With HSE06 hybrid DFT, we obtain for Al4NP2As (Pmm2) (uniaxial strain ∥ [001]: +0.5%) a calculated smallest direct gap of 1.523 eV.
Calculations on Ba2N (P4/nmm) with r2SCAN+SOC yield a volume of 45 Å³ per atom. Measurements on Ba2N (R-3m) find a volume of 35.03 Å³/atom (293 K, diffraction).
With r2SCAN meta-GGA, we obtain for Mg2Cd2ZnTe5 (R3m) an electron effective mass of 0.14 electron masses.
With DFT (PBEsol), we obtain for SrZnSi2N4 (I-4) an elastic Debye temperature of 548.3 K.
Calculations on ordered Mo0.5W0.5Co3 (Cmmm) with PET-OMat-S (machine-learned potential) yield a volume of 12 Å³ per atom.
Calculations on LuScCu2O2Te2 (P4mm) with r2SCAN meta-GGA yield a calculated smallest direct gap of 1.425 eV.
Calculations on Mn6Bi3Se2S (C2/m) with SevenNet-l3i5 (machine-learned potential) (remark: not the ground state) yield a volume of 20 Å³ per atom.
With r2SCAN+D3(BJ), we obtain for RbGeP (R3m) a calculated band gap of 0.9 eV.
Calculations on chalcopyrite MgSiP2 (uniaxial strain ∥ [100]: +3%) with r2SCAN meta-GGA yield a calculated band gap of 1.5 eV. In experiments on unstrained MgSiP2 (chalcopyrite, I-42d), the band gap is 2.34 eV (UV-vis-NIR transmittance).
Calculations on Ba2SeH2 (I4/mmm) with r2SCAN meta-GGA yield an electron effective mass of 0.50 electron masses.
Calculations on atokite (Pd3Sn) with DFT (PBEsol) yield a volume of 16 Å³ per atom. Experimentally, it has a volume of 15.61 Å³/atom (diffraction).
Calculations on InGaP2 (R3m) with HSE03 yield a calculated smallest direct gap of 1.446 eV. Experiment gives Ga0.5In0.5P (alloy, F-43m) a band gap of 1.9 eV (298 K, direct, random alloy (disordered Ga/In)).